Calculated properties

PBEsol run on rhombohedral Co2Pt2Ni3 (space group R3m), Cu_Ni (site 2 of 3), x_Cu = 8.33% finished: unit-cell parameter a = 2.602 angstrom, unit-cell parameter c = 43.31 angstrom, avg. dopant–NN distance (12 neighbors) = 2.580 angstrom, ΔV_atom/V_atom = 0.233 %
r2SCAN run on orthorhombic ordered W1.5Mo1.5Al (space group Pmm2) finished: unit-cell parameter a = 4.924 angstrom, unit-cell parameter b = 4.992 angstrom, unit-cell parameter c = 4.962 angstrom
r2SCAN run on monoclinic TiTaC2 (space group P2/m) finished: unit-cell parameter a = 5.390 angstrom, unit-cell parameter b = 3.118 angstrom, unit-cell parameter c = 7.634 angstrom
r2SCAN run on trigonal ZrNb3V8 (space group P3m1) finished: unit-cell parameter a = 5.121 angstrom, unit-cell parameter c = 8.132 angstrom
PBEsol run on tetragonal Ta4CuTe4Se4 (space group I-4m2), W_Ta, substitution level 1/8 finished: unit-cell parameter a = 7.556 angstrom, unit-cell parameter c = 10.71 angstrom, avg. dopant–NN distance (3 neighbors) = 2.521 angstrom, ΔV_atom/V_atom = -0.834 %
r2SCAN run on hexagonal Ta2W2MoN5 (space group P-6m2), Hf_Ta, substitution level 1/8 finished: unit-cell parameter a = 2.902 angstrom, avg. dopant–NN distance (6 neighbors) = 2.246 angstrom
rVV10 run on triclinic As2Te3 (space group P-1), P_Te (6-fold site), substitution level 1/21 finished: unit-cell parameter a = 4.183 angstrom, unit-cell parameter b = 4.113 angstrom, unit-cell parameter c = 10.09 angstrom, avg. dopant–NN distance (6 neighbors) = 2.892 angstrom, ΔV_atom/V_atom = -0.943 %
HSE06 run on orthorhombic BeSiN2 (space group Pna21), Te substituting for Be, 1 in 8 finished: unit-cell parameter a = 5.066 angstrom, unit-cell parameter b = 5.895 angstrom, unit-cell parameter c = 4.793 angstrom, avg. dopant–NN distance (4 neighbors) = 2.268 angstrom, ΔV_atom/V_atom = 8.030 %
r2SCAN run on rhombohedral Pd2Zn3 (space group R-3m), Hg_Zn (next to 6 Pd and 8 Zn), substitution level 1/21 finished: unit-cell parameter a = 4.225 angstrom, unit-cell parameter c = 13.87 angstrom, avg. dopant–NN distance (14 neighbors) = 2.886 angstrom, ΔV_atom/V_atom = 1.765 %
r2SCAN run on RhCu5 (space group Cmmm) finished: unit-cell parameter a = 3.693 angstrom, unit-cell parameter b = 10.68 angstrom, unit-cell parameter c = 3.623 angstrom
r2SCAN run on orthorhombic La2Pt3NiSi4 (space group C222), As_Si (site 2 of 3), substitution level 1/12 finished: unit-cell parameter a = 6.040 angstrom, unit-cell parameter b = 6.060 angstrom, unit-cell parameter c = 9.822 angstrom, avg. dopant–NN distance (4 neighbors) = 2.511 angstrom, ΔV_atom/V_atom = 0.671 %
r2SCAN run on triclinic Cs4In2S5 (space group P-1), Rb_Cs (3-fold site), substitution level 1/16 finished: unit-cell parameter a = 7.919 angstrom, unit-cell parameter b = 9.801 angstrom, unit-cell parameter c = 11.21 angstrom, avg. dopant–NN distance (3 neighbors) = 3.374 angstrom, ΔV_atom/V_atom = -0.211 %
r2SCAN run on tetragonal In2Al2PSb3 (space group P-4m2) finished: unit-cell parameter a = 4.387 angstrom, unit-cell parameter c = 12.41 angstrom
PBEsol run on MgAgAs-type LuPtSb finished: unit-cell parameter a = 6.452 angstrom, density = 12.16 g/cm^3, nearest-neighbor distance averaged over all atoms = 2.794 angstrom, shortest interatomic distance = 2.794 angstrom [measured: a = 6.457 Å (half-Heusler C1b)]
PBEsol run on PdCu8, (100) thin film, ~12 Å thick ({110} of the parent cubic lattice) finished: unit-cell parameter a = 3.611 angstrom, unit-cell parameter b = 7.640 angstrom, nearest-neighbor distance averaged over all atoms = 2.481 angstrom, vertical distance between the top and bottom atoms = 10.02 angstrom
r2SCAN run on triclinic Pb7SnS6Se2 (space group P-1), Bi_Pb (next to 5 S and 1 Se), substitution level 1/14 finished: unit-cell parameter a = 4.264 angstrom, unit-cell parameter b = 7.367 angstrom, unit-cell parameter c = 14.72 angstrom, avg. dopant–NN distance (6 neighbors) = 2.893 angstrom, ΔV_atom/V_atom = 0.407 %